First-principles data

formula & space group & case & functional & result & experimental value \\
\hline
calciotantite (Ta$_{4}$CaO$_{11}$) & - & geometry: r2SCAN & LC-ωPBE & calculated minimum direct band gap 10.70 eV & band gap = 4.5 eV (optical transmission) \\
Co2FeGa & Fm-3m & - & PBE & a-axis lattice constant 5.722 Å & a = 5.737 Å \\
α-spodumene (AlLiSi$_{2}$O$_{6}$) & - & - & PBEsol & bulk modulus B$_{0}$ 138 GPa & bulk modulus = 138.3 GPa (low-pressure clinopyroxene C2/c, single crystal, single-crystal X-ray diffraction compression) \\
antifluorite K$_{2}$Se & - & - & r2SCAN & a-axis lattice constant 7.676 Å & a = 7.676 Å (antifluorite) \\
Cr5Si3 & I4/mcm & - & HSE06+D3 & formation enthalpy -0.1 eV/atom & formation enthalpy = -64 kcal/mol, or -0.347 eV/atom (298 K) \\
CoGa3 & P42/mnm & - & r2SCAN & a-axis lattice constant 6.187 Å & a = 6.23, c = 6.431 Å \\
RbClO$_{3}$ & R3m & - & MS2 & a-axis lattice constant 6.074 Å; unit-cell edge length c 8.258 Å & a = 6.089, c = 8.174 Å (298 K, X-ray powder diffraction) \\
1T-ZrSe$_{2}$ & - & - & r²SCAN+D3 & a-axis lattice constant 3.785 Å; unit-cell edge length c 6.171 Å & a = 3.77, c = 6.138 Å (octahedral coordination) \\
cubic perovskite MnTlCl$_{3}$ & - & - & rVV10 & modulus of elasticity in shear (isotropic) 18.1 GPa; E$_{iso}$ 47.3 GPa; orientation-averaged Poisson's ratio 0.305; elastic constant C$_{11}$ 66.8 GPa; elastic constant C$_{12}$ 27.4 GPa; elastic constant C$_{13}$ 27.4 GPa & - \\
CdCl2-type MnCl$_{2}$ & - & - & revPBE & a-axis lattice constant 3.758 Å; unit-cell edge length c 23.743 Å & a = 3.686 Å (CdCl2 type) \\
LaPO4 & P21/c & - & r2SCAN & calculated minimum direct band gap 5.48 eV & band gap = 8.7 eV \\
rock-salt YbS & - & - & r²SCAN+rVV10 & bulk modulus B$_{0}$ 72 GPa & bulk modulus = 74 GPa \\
TbB$_{4}$ & P4/mbm & - & r²SCANh & bulk modulus B$_{0}$ 188 GPa & bulk modulus = 176.1 GPa (powder, 295 K, diamond-cell XRD to 10 GPa) \\
In$_{2}$La$_{2}$BaS$_{7}$ & Pbam & - & r2SCAN & cohesion energy 4.77 eV/atom & - \\
EuZn2P2 & P-3m1 & - & r²SCAN+D3 & a-axis lattice constant 4.033 Å; unit-cell edge length c 6.833 Å & a = 4.085, c = 7.002 Å (trigonal anti-La2O3 (CaAl2Si2) type, single crystal, 213 K, single-crystal X-ray diffraction) \\
2H-MoSe2 & P63/mmc & - & MS2 & formation enthalpy -0.7 eV/atom & formation enthalpy = -234.4 kJ/mol (298 K, fluorine combustion calorimetry) \\
alpha-Al$_{2}$O$_{3}$ & - & - & r²SCANh & total (electronic + ionic) dielectric constant 10 & static permittivity = 9.4 (hexagonal) \\
Ni$_{3}$Si & Pm$\bar{3}$m & - & AM05 & atomic volume 10 Å³ per atom & - \\
cotunnite-type SnCl$_{2}$ & Pnma & based on the r²SCAN-rVV10 crystal structure & G₀W₀@r²SCAN, plus r²SCAN's shift by spin-orbit coupling & calculated minimum direct band gap 4.96 eV & band gap = 3.9 eV (300 K, diffuse reflectance) \\
wolframite TaInO$_{4}$ & P2/c & - & r2SCAN & calculated VBM–CBM gap 4.3 eV & - \\
Heusler Co2MnSi & Fm-3m & - & vdW-DF2 & atomic volume 12 Å³ per atom & volume = 11.09 Å³/atom (diffraction) \\
NiYSi$_{3}$ & Cmmm & - & r²SCAN0 & T$_{Debye}$ 604 K & Debye temperature = 466 K (orthorhombic Cmmm, single crystal, calorimetric, thermal relaxation calorimetry) \\
almandine (Al$_{2}$Fe$_{3}$Si$_{3}$O$_{12}$) & - & - & r2SCAN & cohesion energy 6.01 eV/atom & - \\
zircon-type VLuO$_{4}$ & I4$_{1}$/amd & geometry: r2SCAN & DD-RSH-CAM with spin-orbit coupling & calculated VBM–CBM gap 6.0 eV & band gap = 3.8 eV (single crystal) \\
TiN & - & - & vdW-DF2 & a-axis lattice constant 4.325 Å & a = 4.23 Å \\
BaV$_{2}$O$_{6}$·H$_{2}$O & P2$_{1}$2$_{1}$2$_{1}$ & - & r2SCAN & calculated minimum direct band gap 3.50 eV & - \\
FeGeO$_{6}$H$_{6}$ & P1 & - & vdW-DF2 & magnetic moment 0.0 μB per atom & - \\
AlTi$_{2}$C MAX phase & P6$_{3}$/mmc & - & PBE0 & T$_{Debye}$ 756 K & Debye temperature = 732 K (211 MAX phase, from elastic constants) \\
Heusler AlHfNi$_{2}$ & Fm$\bar{3}$m & - & r2SCAN & cohesion energy 5.45 eV/atom & - \\
V$_{2}$Ba$_{2}$Te$_{2}$O$_{11}$ & P2$_{1}$/m & - & rVV10 & a-axis lattice constant 7.528 Å; length of lattice vector b 7.733 Å; unit-cell edge length c 9.641 Å; unit cell parameter beta 93.59 degrees & - \\
Mn7SiO12 & I41/acd & - & r2SCAN & atomic volume 10 Å³ per atom & volume = 10.38 Å³/atom (diffraction) \\
CsScSe$_{2}$O$_{6}$ & Pnma & - & r2SCAN & a-axis lattice constant 17.629 Å; length of lattice vector b 5.629 Å; unit-cell edge length c 7.015 Å & a = 17.48, b = 5.604, c = 6.992 Å (298 K, diffraction, on the paper's own axes) \\